crystal, space group, lab value, method, volume [Å³ per atom]
ScAsO₃, "Pnma, no. 62", -, DFT-r2SCAN, 11.9
Mg3N2, Ia-3, -, r2SCAN+rVV10, 12.2
copper iodide (CuI₃), "P2/c, no. 13", -, r2SCAN+rVV10, 34.1
Sr-Ag-Al compound SrAg₂Al₅, "Immm, no. 71", -, DFT-r2SCAN, 19.8
lead magnesium beryllium telluride (PbMg₈Be₇Te₁₆), "I-4, no. 82", -, HSEsol, 28.3
NaV3O7, Pnma, -, r2SCANh, 12.5
Li₂MnSi₄O₁₀, "P-1, no. 2", -, DFT-r2SCAN, 11.8
Ca3La3(BO3)5, P63mc, volume = 11.84 Å³/atom (diffraction), DFT-r2SCAN, 11.8
Ba₂ZnGe₂O₇, "P-42₁m, no. 113", -, DFT-HSE06, 16.3
Pb₃TeO₆, "C2/c, no. 15", -, r2SCAN+rVV10, 15.2
MnCo5Ga4, C2/m, -, DFT-r2SCAN, 11.8
Ba4Ta2O9, P63/m, volume = 17.83 Å³/atom (diffraction), DFT-r2SCAN, 17.7
barium strontium titanium oxide (Ba₇SrTi₈O₂₄), "I4mm, no. 107", -, DFT-HSE06, 12.8
BeB₂C₂, "Pmmn, no. 59", -, DFT-HSE06, 7.7
SrBi2Ta2O9, I4/mmm, volume = 13.85 Å³/atom (diffraction), DFT-HSE06, 13.4
Cu-Ga compound Cu₈Ga, "I4/mmm, no. 139", -, DFT-r2SCAN, 11.8
In₂(TeO₃)₃, "Pnma, no. 62", -, DFT-r2SCAN, 14.6
Hg12Cd11BO24, C2/m, -, DFT-r2SCAN, 15.2
SbAs (antimony arsenide), "R3m, no. 160", SbAs (R-3m): volume = 25.35 Å³/atom (diffraction), optB86b-vdW, 26.1
iron nickel phosphide (Fe₃Ni₃P₂), "C2, no. 5", -, DFT-r2SCAN, 11.1
Pb₂Bi₂Po₂S₃, "P-3m1, no. 164", -, r2SCAN+rVV10, 30.0
strontium calcium sulfide (Sr₃CaS₄), "Cmmm, no. 65", -, DFT-HSE06, 26.4
bismuth scandium gallium oxide (Bi₂₄ScGa₇O₄₈), "Cm, no. 8", -, r2SCANh, 15.7
titanium molybdenum sulfide (Ti₁₅MoS₃₂), "R-3m, no. 166", -, DFT-r2SCAN, 19.7